Simulation summary

CaPtGe2 [Immm] | DFT-r2SCAN | Pt d-orbital contribution to N(EF) 0.195 per eV per Pt atom
Zn3TeS2 [Cc] | DFT-HSE06 | computed energy band gap 2.50 eV
L12 Fe3Ge, (211) slab | DFT-r2SCAN | E_surf 1.99 J/m2
Er2OS2 [P21/c] | DFT-HSE06 | average volume per atom 18.6 Å³/atom
GdCuO2 [R-3m] | r2SCAN+U | volumetric mass density 6.54 g cm⁻³ | decomposition energy ΔEd (compound minus competing phases) 19 meV atom⁻¹
wurtzite cadmium telluride, (10-10) slab | r2SCAN+rVV10 | E_surf 0.33 J/m2
Zr6ZnSn [P-6m2] | DFT-r2SCAN | computed energy band gap 0.00 eV
CdAs2 [I4122] | QSGW with the vertex | vertex-corrected QSGW band gap 0.90 eV | lowest direct QP bandgap (QSGW incl. vertex correction) 1.43 eV; vs experimental value: band gap 1.0 eV (298 K)
Mg2TiO4 [P4322] | DFT-HSE06 | computed energy band gap 5.23 eV
Hf3VMn8 [P3m1] | DFT-r2SCAN | average volume per atom 15.4 Å³/atom
V5Se8 [C2/m] | r2SCAN+rVV10 | volumetric mass density 5.69 g cm⁻³ | decomposition energy ΔEd (compound minus competing phases) -18 meV atom⁻¹ | energy of cohesion 4.55 eV per atom | D(EF) 0.06 per eV per atom
Fe5Ni7 [P4/mmm] | DFT-r2SCAN | largest site-resolved magnetic moment 3.14 μB | Js 1.70 T | spin polarization ratio at the Fermi energy (absolute value) 49 % | energy of the lowest non-ferromagnetic order relative to the ferromagnetic state 45 meV per magnetic atom
delafossite silver ferrite [R-3m] | derived from the RPA on the spins' coupling (on r2SCAN+U's orbitals) | EFM − E_AFM for the lowest antiparallel configuration (RPA) 14 meV per magnetic atom
Ba2Cu3O5 [Cmmm] | DFT-r2SCAN | largest site-resolved magnetic moment 0.49 μB | Js 0.00 T | energy of the lowest non-ferromagnetic order relative to the ferromagnetic state -65 meV per magnetic atom
RbGe3As3 [Pnma] | DFT-r2SCAN | volumetric mass density 4.52 g cm⁻³ | decomposition energy ΔEd (compound minus competing phases) -9 meV atom⁻¹ | energy of cohesion 3.26 eV per atom
Co3Ga2Sn2 [Immm] | DFT-r2SCAN | volumetric mass density 8.80 g cm⁻³ | decomposition energy ΔEd (compound minus competing phases) 115 meV atom⁻¹ | energy of cohesion 3.76 eV per atom | D(EF) 0.38 per eV per atom
Ti3TaIn2N2 [P3m1], (10-10) slab | DFT-r2SCAN | E_surf 1.53 J/m2
cubic perovskite BaNbO3 [Pm-3m], (310) slab | DFT-r2SCAN | E_surf 1.46 J/m2
lithium calcium silicate [I-42m], ion: Li, by: vacancy, directions: 1 | r2SCAN (on a learned potential's structures, which DFT didn't relax again where its forces were small, with any size correction from that potential's own relaxations) | Em(V_Li) along the lowest-barrier path 0.95 eV
Ba3Sc2O6 [I4/mmm] | DFT-r2SCAN | average volume per atom 16.8 Å³/atom
Ni2ZnGe [Fm-3m] | DFT-PBEsol | bulk modulus B0 179 GPa
W2B [I4/mcm] | DFT-r2SCAN | average volume per atom 12.2 Å³/atom; vs experimental value: volume 12.26 Å³/atom (diffraction)
CoNiSi [Pnma], (001) surface | DFT-r2SCAN | E_vac − EF 4.60 eV
Zr4ZnO2 [Cmcm], (001) surface | DFT-r2SCAN | E_vac − EF 3.13 eV
Ba2CaI6 [P2_1/c] | DFT-HSE06 | computed smallest direct band-gap energy Eg,dir 4.78 eV
MgCd2ZnTe4 [I-4] | HSE06+D3 | average volume per atom 31.5 Å³/atom
Ba2TaO4 [I4/mmm] | linear response in r2SCAN | electron-phonon mass enhancement parameter λ at the r2SCAN level 0.37
Ni2GaGe3 [C222_1] | r2SCAN+DMFT at 600 K with a fixed double counting, paramagnetic | computed paramagnetic-phase band gap from dynamical mean-field theory 0.0 eV | effective mass enhancement from dynamical mean-field theory 1.10 | γ_DMFT per f.u. 3.5 mJ/(mol K²) | maximum instantaneous local moment along a single axis (DMFT) 0.99 μB | largest dynamically screened local magnetic moment along a single axis in the paramagnetic phase (DMFT) 0.00 μB
Gd3InO6 [R-3], (0001) slab | DFT-r2SCAN | E_surf 1.33 J/m2
InGaTeS2 [Cmc2_1] | HSE06+D3 | ΔEf -0.63 eV per atom
Ta2Cr2C3 [C2/m], (001) slab | DFT-r2SCAN | E_vac − EF 4.04 eV
CrVS3 [R-3] | DFT-r2SCAN | net magnetization 0.40 Bohr magnetons per atom